Computed values

Compound  Symmetry  Case  Theory  Remark  Result  measured
tetragonal Ta₄AlSn  I422  -  hybrid DFT (HSE06)  -  bulk modulus K 189 GPa  -
monoclinic ScInSe₃  P2₁/m  -  DFT-PBEsol  doubtful  electron effective mass m* 0.73 m_0  -
tetragonal SiZrGe₂O₈  P4̄2m  -  hybrid DFT (HSE06)  -  computed smallest valence-to-conduction band gap at the same k-point 3.930 eV  -
monoclinic Ta₂GaCl₆  C2/m  under biaxial strain of -1.5% in the (001) plane  DFT (LDA)  -  density of states within about 0.2 eV of the Fermi energy 0.181 states/eV per atom  -
PbMgZn2Te4  P3m1  -  DFT-PBEsol  -  computed band gap Eg 0.98 eV  -
Ca2IrO4  P4/mmm  -  SevenNet-0 (machine-learned potential)  -  V/N 14.4 Å3/atom  Ca2IrO4 (P-62m): volume 11.70 Å³/atom (diffraction)
tetragonal ZrAlNi₆  P4/mmm  -  DFT-PBEsol  -  density of states within about 0.2 eV of the Fermi energy 0.806 states/eV per atom; modulus of rigidity (Hill average) 85.33 GPa; Hill Young's modulus EH 223.7 GPa; C11 334.8 GPa; C12 94.58 GPa; C13 160.0 GPa  -
orthorhombic La₃TaS₇  Cmcm  +3% (001) biaxial strain, out-of-plane dimension fixed  M06-2X  -  computed band gap Eg 4.43 eV  -
rhombohedral FeAu  R3̄m  -  DFT (r2SCAN)  -  theoretical density 13.86 g/cc; avg. NN distance rNN 2.761 Å; lattice parameter a 2.793 Å; c-axis lattice parameter 13.45 Å; min. NN distance for Au 2.761 Å  -
triclinic C₄H₄GaI₃N₂  P1̄  under biaxial strain of -0.8% in the (001) plane  DFT (LDA)  doubtful  hole conductivity effective mass (directional harmonic mean) 1.929 m_0  -
rhombohedral HfZn₃Ga₃  R3̄m  -  hybrid DFT (HSE06)  -  V/N 18.2 Å3/atom  -
cubic NaBa₂O₆Br  Fm3̄m  -  DFT-PBEsol  -  theoretical density 5.805 g/cc; avg. NN distance rNN 2.068 Å; lattice parameter a 8.152 Å; mean distance between the bromine site and the 6 closest atoms 1.804 Å  -
ZnSiO₃ ilmenite  -  under biaxial strain of +1% in the (101̄0) plane  hybrid DFT (HSE06)  -  computed smallest valence-to-conduction band gap at the same k-point 5.906 eV; hole conductivity effective mass (directional harmonic mean) 1.718 m_0; strain energy 1.857 meV per atom; mean biaxial stress (tension positive) 3.417 GPa  -
GdPdBi  P4/nmm  -  SCAN+rVV10  -  density of states within about 0.4 eV of the Fermi energy 0.605 states/eV per atom; spin polarization near the Fermi level -31.10 %; maximum spin magnetic moment on a single atom 6.991 μ_B  -
BaPb4S5  Immm  on the lattice of BaPb4Se5  sX-LDA  -  computed band gap Eg 1.45 eV  -
orthorhombic PdNi  Cmcm  nonmagnetic calculation  DFT-PBEsol  -  V/N 12.6 Å3/atom  -